crystal & space group & method & remark & result & measured \\
\hline
InPt2SrGe (201) surface & P4/nmm & DFT (r2SCAN) & - & E_vac − EF 3.52 eV & - \\
AgCaSb & Pnma & DFT (r2SCAN) & - & magnetization M 0.00 Bohr magnetons per atom & - \\
Nb3B4 & Immm & DFT-PBEsol & - & mean atomic volume 10.3 Å3/atom & volume = 10.97 Å³/atom (diffraction) \\
AlPd2Li (210) surface & Fm-3m & DFT (r2SCAN) & - & surface energy γ 1.50 J/m2 & - \\
wolframite-type MgMoO4 & P2/c & hybrid DFT (HSE06) & - & computed Eg (direct) 3.94 eV & MgMoO4 (C2/m): optical gap = 4.97 eV (the energy at which the edge's Urbach tails converge, from 100 to 500 K, by optical absorption, on a single crystal) \\
Pb4Rb2O7 & P-1 & DFT (r2SCAN) & - & ρ 7.40 g/cc; energy above the lowest-energy combination of other phases -7 meV atom⁻¹; cohesive energy (E_coh) 3.78 eV atom⁻¹ & - \\
W16PbBa7O48 & C2/m & DFT-PBEsol & - & ρ 7.60 g/cc & - \\
Sn3Hf5 & P63/mcm & DFT (r2SCAN) & - & ρ 11.87 g/cc; energy above the lowest-energy combination of other phases -24 meV atom⁻¹; cohesive energy (E_coh) 5.63 eV atom⁻¹; Fermi-level density of states 0.45 per eV per atom & - \\
Mg24Zn7NiTe32 & R3m & r²SCAN+rVV10 & the magnetic order is undecided & magnetization M 0.03 Bohr magnetons per atom & - \\
Sc5SiTe4 & I4/m & r²SCAN+rVV10 & the magnetic order is undecided & magnetization M 0.07 Bohr magnetons per atom & - \\
ZnCaSi2O6 clinopyroxene & - & DFT (r2SCAN) & - & band strength A of the most intense infrared absorption 1070 km/mol per formula unit; total integrated infrared absorption intensity per unit volume 63.60 km/mol per Å³; relative contribution of the strongest band to the total infrared intensity 15 %; maximum zone-center phonon frequency without the nonanalytic correction 1051 1/cm & - \\
In12OsV3O28 & Imm2 & DFT (r2SCAN) & - & bulk modulus B0 165 GPa & - \\